1. LiMnO2 [P21, No. 4]: r2SCAN+U+rVV10 maximum on-site magnetic moment 3.29 μ_B, magnetization 0.00 T, energy of the lowest non-ferromagnetic order relative to the ferromagnetic state -63.2 meV per magnetic atom [expt.: LiMnO2 (Pmmn): ordered moment = 3.69 μB (for Mn, at 11 K, by neutron diffraction, on a powder)]
2. GaBrCl2 [C2/m, No. 12]: rev-vdW-DF2 V/N 30.6 Å3/atom
3. Si6O11Cl2 [Fmm2, No. 42]: PBE net magnetization 0.00 μB per atom
4. BaSrCa2Te4 [P4/nmm, No. 129]: r2SCAN density ρ 4.58 g/cm^3, atomisation energy per atom 4.10 eV/atom